Computed values

* Sn2GeSe6, free-standing 2D crystal: r2SCAN theoretical energy band gap 0.7 eV
* SnGeO4 in P21/c, (010) surface, 7.0 Å film: HSE03 theoretical energy band gap 3.1 eV
* orthorhombic antimony(III) telluride in Pnma: LDA theoretical energy band gap 0.3 eV [experiment: Sb2Te3 (phase not stated): band gap = 0.3 eV (thermal gap, slowly crystallized samples; zero gap also reported)]
* rhombohedral ordered InGa0.5Al0.5S3 in R3: PBE theoretical energy band gap 0.7 eV
* monoclinic ordered GeSe0.5Te0.5 in Cm, (010) surface plane, film thickness 12.1 Å: HSE06@PBE theoretical energy band gap 1.1 eV
* rhombohedral GaAlO3 in R-3, (11-20) surface plane, film thickness 9.9 Å: HSE06@PBE theoretical energy band gap 3.9 eV [experiment: GaAlO3 (alloy, R-3c): band gap = 6.45 eV (film, XPS energy-loss onset)]
* orthorhombic Mg3AlBS6 in Pmn21: PBE0 theoretical energy band gap 4.4 eV
* 3C-silicon carbide in F-43m: GW (G0W0@PBE) theoretical energy band gap 2.2 eV [experiment: band gap = 2.3 eV (β (cubic, 3C))]
* orthorhombic Ca4BiSbO in Cmcm: PBE0@PBE theoretical energy band gap 2.3 eV
* cubic KBH4 in F-43m, (110) surface, 9.5 Å film: HSE06+D3(BJ) theoretical energy band gap 6.4 eV
* rhombohedral indium in R-3m, (0001) surface plane, film thickness 9.8 Å: PBE theoretical energy band gap 0.0 eV [experiment: bulk In (I4/mmm): band gap = 0 eV (a metal, no gap)]
* monoclinic Fe4Co in C2/m, (100) surface plane, film thickness 3.5 Å: LDA (remark: doubtful) theoretical energy band gap 0.0 eV
* rock salt lithium chloride: HSE06@PBE theoretical energy band gap 7.9 eV [experiment: band gap = 9.4 eV (NaCl structure)]
* SrCaOsH6 in F-43m: PBEsol theoretical energy band gap 2.5 eV
* orthorhombic ordered W0.5Mo0.5 in Imma, (001) surface plane, film thickness 13.3 Å: LDA theoretical energy band gap 0.0 eV
* trigonal Ga3ScAl2N6 in P31m, (10-10) surface plane, film thickness 14.5 Å: PBE theoretical energy band gap 2.4 eV